Simulation summary

NaZr2N3 (space group P-3m1) / MACE-MPA-0 (machine-learned potential) / volume per atom: 13.3 Å^3/atom
Ga2AlBN4 (space group P-42m) / LDA / volume per atom: 9.3 Å^3/atom
LaY3Ag2 (space group P4/mmm) / MACE-MPA-0 (machine-learned potential) / volume per atom: 27.8 Å^3/atom
ilmenite-type CaSnO3, (0001) biaxial strain, ε = -2% / PET-OMAD-S (machine-learned potential) / volume per atom: 13.0 Å^3/atom; vs observed: unstrained CaSnO3 (R-3): volume = 13.29 Å³/atom (diffraction)
IrAgCu3 (space group Cm) / r2SCAN / volume per atom: 13.3 Å^3/atom
SrMgZn2Al2 (space group P-3m1) / PBEsol+D3(BJ) / volume per atom: 20.0 Å^3/atom
CaMgPd2O6 (space group Amm2) / mBEEF / volume per atom: 10.7 Å^3/atom
Zn2Ge2P3As (space group C2) / LDA / volume per atom: 19.8 Å^3/atom